Computed values

Compound & Space group & Case & Method & Remark & Result & measured \\
\hline
Sr$_{2}$Bi$_{2}$Se$_{7}$ & No. 74 & - & DFT (PBEsol) & - & V/N 29.8 Å³ per atom & - \\
Na$_{2}$HgSnSe$_{3}$S & No. 1 & - & DFT (PBEsol) & - & m$_{e}$* 0.21 m_e & - \\
KNa$_{2}$SbO$_{4}$ & No. 121 & - & SevenNet-0+D3(BJ) (machine-learned potential) & - & formation enthalpy -1.72 eV atom⁻¹ & - \\
Fe7Al2 & P-3m1 & - & DFT (PBEsol) & - & formation enthalpy -0.18 eV atom⁻¹ & - \\
Pd5Sn & C2/m & -1.5% biaxial strain in the (010) plane & HSE06 hybrid DFT & - & theoretical band gap 0.00 eV & - \\
Sc$_{2}$ZnSnO$_{6}$ & No. 146 & uniaxial [0001] strain of -1% & r2SCAN meta-GGA & - & theoretical minimum direct band gap 3.800 eV & - \\
AgInSiSe$_{4}$ & No. 82 & - & r2SCAN meta-GGA & - & m$_{e}$* 0.20 m_e & - \\
Li$_{12}$BiSb$_{3}$ & No. 221 & - & DFT (PBEsol) & - & directionally averaged hole effective mass (harmonic mean) 0.257 m_e; shear modulus (VRH average) 26.31 GPa; E$_{VRH}$ 62.24 GPa; maximum zone-centre phonon frequency ω$_{max}$ of the modelled cell 389.1 1/cm; alloy formation enthalpy from the Fm-3m parent compounds Li$_{3}$Sb and Li$_{3}$Bi 1.161 meV/atom; Voigt-Reuss-Hill Poisson ratio ν$_{VRH}$ 0.183 & - \\
NaMgAu$_{2}$In$_{2}$ & No. 164 & - & DFT (PBEsol) & - & electronic density of states near the Fermi level (within about 0.2 eV) 0.282 states/eV per atom & - \\
HgN6 & C2 & on the lattice of ZnN6 & HISS+SOC & - & theoretical minimum direct band gap 4.040 eV & - \\
Sc2AlN & P63/mmc & - & HSE06 hybrid DFT & without LO-TO splitting & highest optical phonon frequency at Γ 469 1/cm & - \\
TaRhPt & No. 44 & - & HSE06 hybrid DFT & doubtful: it relaxed to a cell whose proportions differ from the given one's by over 8% & electronic density of states near the Fermi level (within about 0.2 eV) 0.408 states/eV per atom; mean Fermi velocity ⟨v$_{F}$⟩ 5.328 10⁵ m/s & - \\
Ca$_{2}$AsPS$_{6}$ & No. 146 & +1% biaxial strain parallel to (0001) & HSE06+D3 & - & unit cell dimension a 6.633 Å; lattice parameter c 20.07 Å; density 2.465 g/cm^3; nearest-neighbor distance averaged over all atoms 2.242 Å; shortest Ca nearest-neighbour distance 2.847 Å; first-shell Ca bond distance (max.) 2.916 Å & - \\
Co$_{2}$SbAsO$_{2}$ & No. 4 & - & TASK & - & theoretical minimum direct band gap 1.144 eV & - \\
rock-salt InAs & No. 225 & +2% biaxial strain parallel to (001) & vdW-DF3-opt2 & - & V/N 24.1 Å³ per atom & unstrained InAs (F-43m): volume 27.79 Å³/atom (diffraction) \\
Be$_{2}$Si$_{2}$P$_{3}$Sb & No. 5 & - & optPBE-vdW & - & formation enthalpy -0.25 eV atom⁻¹ & - \\